Simulation summary

We ran PET-OMAD-S (machine-learned potential) on rhombohedral PbAl2BaO6 (R32) (at a pressure of 6 GPa) and found that its average volume per atom is 10.8 Å³/atom.
When orthorhombic Co3Pd2RuSi3 (Amm2) is calculated with GGA-PBEsol, the average volume per atom is 12.1 Å³/atom.
When tetragonal Zr3HfO8 (I-42m) (biaxially strained by -1.2% in the (001) plane) is calculated with GGA-PBE, the average volume per atom is 11.3 Å³/atom.
When β-Ti is calculated with GGA-PBE, the average volume per atom is 17.3 Å³/atom. Experimentally, it has a volume of 17.68 Å³/atom (298 K, diffraction).
When rhombohedral SnTi2MnO6 (R3) (biaxially strained by -1% in the (0001) plane) is calculated with GGA-PBEsol, the average volume per atom is 11.2 Å³/atom.
When monoclinic MoW2Ta (P2/m) (+1% axial strain in the [010] direction) is calculated with GGA-PBE, the average volume per atom is 16.4 Å³/atom.
When trigonal Pt2PdCo3 (P3m1) is calculated with EAM (force field), the average volume per atom is 13.2 Å³/atom.
We ran GGA-PBEsol on B20 CoSi and found that its average volume per atom is 10.6 Å³/atom.